DFT results

Calculations on monoclinic ordered Al0.6In0.2Ga0.2As (Pm, no. 6) with PET-MAD-S 1.6+D3(BJ) (machine-learned potential) yield a volume of 24 Å³ per atom.

Calculations on hexagonal ordered Hf0.5Zr0.5 (P-6m2, no. 187) with PBE yield a density of states within about 0.2 eV of the Fermi level of 0.892 states/eV per atom and a mean Fermi velocity of 3.092 10⁵ m/s.

With r2SCAN, we obtain for CoNiSi2 (P21) a density of states within about 0.2 eV of the Fermi level of 0.383 states/eV per atom.

With PBEsol, we obtain for In_{Cd} in tetragonal cadmium(II) sulfide (I4/mmm, no. 139) (1-in-16 doping, with +3% equibiaxial strain parallel to (001)) a lattice constant a of 3.937 Å, a lattice constant c of 5.300 Å, a mean distance from the doped site to its 6 nearest neighbours of 2.691 Å and a change in volume per atom of 0.192 %.

With HSE06@PBE, we obtain for the (110) surface of rock-salt LiCl (Fm-3m) (3.6 Å film) an electron affinity of 1.6 eV.

With LDA, we obtain for monoclinic ordered Ge0.4Si0.6 (001) (C2/m, no. 12) (H-terminated 5.4 Å slab) an electron affinity of 3.3 eV.

With PW91, we obtain for trigonal Al2GaLi3O6 (10-10) (P31m, no. 157) (13.9 Å thick layer) a calculated smallest direct gap of 1.716 eV.

With EAM (force field), we obtain for rhombohedral Ag3Au (11-20) (R-3m, no. 166) (7.4 Å thick layer) a surface energy of 1.1 J/m².

Calculations on an ultrathin sheet of ordered Sn0.75Si0.25S2 with LDA yield an ionization energy of 6.7 eV.

Calculations on monoclinic ordered Si0.5Sn0.5 (Cm, no. 8) with PBEsol yield a density of states within about 0.4 eV of the Fermi level of 0.144 states/eV per atom.

With PET-MAD-S 1.6 (machine-learned potential), we obtain for Si_{Al} (site 2 of 3) in rhombohedral Al5Ni2 (R-3m, no. 166) (1/20 substitution) a substitution energy of 0.4 eV.

Calculations on a sheet of O1-CoO2 (P-3m1) (2 layers) with rev-vdW-DF2 yield a work function of 7.9 eV.

Calculations on In_{Li} (site 1 of 2) in orthorhombic Ag2Li3Mg3 (Amm2, no. 38) (1/12 substitution) with PBEsol yield a density of states within about 0.4 eV of the Fermi level of 0.362 states/eV per atom.

With PBE, we obtain for V_{N}^{0} (site 2 of 3) in rhombohedral CN3Zr6 (R3, no. 146) (periodic cell with 30 atoms) a mean outward shift of the defect site's first shell of neighbours of 0.067 Å and a largest shift of a host atom of 0.078 Å.

With PBE, we obtain for In2GaAlO6 (R3) a lattice constant a of 5.290 Å and a lattice constant c of 13.94 Å.

Calculations on cubic ordered Cs0.25Rb0.75Cl (Pm-3m, no. 221) with PBEsol+D3 (remark: doubtful: it includes the strain energy of another functional's geometry) yield an energy of mixing from CsCl and RbCl in the Fm-3m structure of 10.24 meV/atom.

Calculations on the (11-20) surface of GaBAsSb (R3m) (3.8 Å film) with LDA yield a mean distance to the nearest neighbour of 2.136 Å, a distance between the film's outermost nuclei of 2.570 Å and a shortest distance between two atoms of 1.995 Å.

Calculations on HfTi3NbN5 (Imm2) with MACE-MPA-0 (machine-learned potential) yield a formation energy of -1.6 eV per atom.

Calculations on Mg4Ag3Au (Im-3m) with SevenNet-l3i5 (machine-learned potential) yield a shear modulus (Hill average) of 12.52 GPa, a Young's modulus (Hill average) of 35.34 GPa, a highest zone-centre vibration of the computed cell of 230.2 cm⁻¹ and an energy of mixing from MgAu and MgAg in the Pm-3m structure of 5.384 meV/atom.

Calculations on hexagonal Li2Pt (11-20) (P6/mmm, no. 191) (12.5 Å thick layer) with PET-MAD-S 1.6 (machine-learned potential) yield a surface energy of 0.9 J/m².

With PBE, we obtain for rhombohedral ordered AlP0.5Sb0.5 (11-20) (R3m, no. 160) (10.3 Å thick layer) an ionization energy of 4.8 eV.

With PBE, we obtain for monoclinic cupric fluoride a density of states within about 0.2 eV of the Fermi level of 0.665 states/eV per atom.

With LDA, we obtain for a sheet of Al3BN4 an electron affinity of 2.2 eV.

Calculations on tetragonal Ag2Ge2Sr (I4/mmm, no. 139) with r2SCAN yield a lattice constant a of 4.458 Å and a lattice constant c of 10.81 Å. In experiments on it, a = 4.45, c = 10.85 Å (diffraction).